Calculated properties

NbRuB$_3$ in Cmcm, (100) facet by r2SCAN (remark: on (100), O next to Nb, H to Ru) → kinetic barrier to dissociation of surface-bound H$_2$O with the r2SCAN meta-GGA 0.22 eV, energy of the H$_2$O dissociation transition state with the r2SCAN functional -0.709 eV, E$_{ads}$(dissociated H$_2$O, adjacent fragments, r2SCAN) -2.84 eV
AuPSe in Pnma by r2SCAN → calculated electronic band gap 0.00 eV
La$_2$MgAl$_7$ in P-4m2 by r2SCAN → density 3.73 g/cm3, signed distance to the hull of all other phases (positive above) 18 meV atom⁻¹, cohesive energy per atom 3.84 eV/atom, electronic density of states at the Fermi level N(E$_F$) 0.58 per eV per atom
CrSnAsO$_6$ in P4$_2$nm by r²SCAN+U → calculated minimum vertical gap between the valence and conduction bands 2.45 eV
Pb2CoWO6 in C2/m, no. 12 by r²SCAN+U → formation energy per atom -1.71 eV/atom
NbP in I41md by PBEsol → formation energy per atom -1.11 eV/atom
silver metagermanate (Ag$_2$GeO$_3$) in P2$_1$2$_1$2$_1$ by HSE06 → calculated minimum vertical gap between the valence and conduction bands 1.52 eV, calculated band gap with SOC 1.48 eV, density 6.33 g/cm3, signed distance to the hull of all other phases (positive above) 8 meV atom⁻¹ [measured: Ag2GeO3 (phase not stated): band gap 1.8 eV]
Cu$_2$SnTeS$_2$ in Cmc2$_1$ by r2SCAN → volume 22.6 A^3/atom
LiZn2Ga in Fm-3m by r2SCAN → volume 14.5 A^3/atom
Ba3FeSbO7 in I4mm by r²SCAN+U → formation energy per atom -2.50 eV/atom
CuIn$_3$Se$_5$ in Fdd2 by r2SCAN → volume 27.3 A^3/atom
alpha-tellurium(IV) oxide in P4$_1$2$_1$2, treated as non-magnetic by HSE06 → volume 15.4 A^3/atom [measured: TeO2 (P41212): volume 14.70 Å³/atom (diffraction)]
zinc carbodiimide (ZnCN$_2$) in R-3m, (01-12) facet by r2SCAN → VBM depth below vacuum 5.27 eV
CuCrTeO$_6$ in Pc, (100) facet by r²SCAN+U (remark: may be polar) → γ$_{surf}$ 0.92 J/m²
Be$_{35}$WSe$_{36}$ in P3m1 by HSE06 → calculated electronic band gap 1.45 eV
SrLaAlO4 in I4mm by HSE06 → calculated electronic band gap 4.60 eV
Zr$_5$Ge$_2$As$_2$ in Cmce by r2SCAN → density 7.10 g/cm3, signed distance to the hull of all other phases (positive above) -14 meV atom⁻¹, cohesive energy per atom 5.77 eV/atom, electronic density of states at the Fermi level N(E$_F$) 0.29 per eV per atom
Pd3Si in Pnma by r2SCAN → net magnetic moment μ 0.00 μB/atom
α-trigermanium tetranitride, (10-11) facet by r2SCAN (remark: may be polar) → γ$_{surf}$ 2.23 J/m²
Cu$_2$GeTeS$_2$ in Imm2 by r²SCANh → volume 20.9 A^3/atom
La2FeCrO6 in P21/c by r²SCAN+U → bulk modulus 180 GPa
La7Ta8SbO8N16 in P1, (100) surface by r2SCAN → γ$_{surf}$ 1.40 J/m²
CaV(PO4)2 in C2/m by r²SCAN+U → maximum local magnetic moment 0.81 Bohr magnetons, magnetization 0.00 T, magnetic energy difference ΔE = E$_{other}$ − E$_{FM}$ (lowest-energy other order) -2 meV per magnetic atom
ZrSe$_5$ in Cmcm by r²SCAN+D4 → Wulff shape elongation 1.38, ECS flatness 3.5, proportion of the equilibrium particle surface occupied by the dominant facet type 58 %, Wulff-shape surface energy Σγ_hkl A$_{hkl}$/ΣA_hkl 0.24 J/m², ΔE$_f$ (5 nm particle) -0.723 eV/atom, ECS sphericity 0.68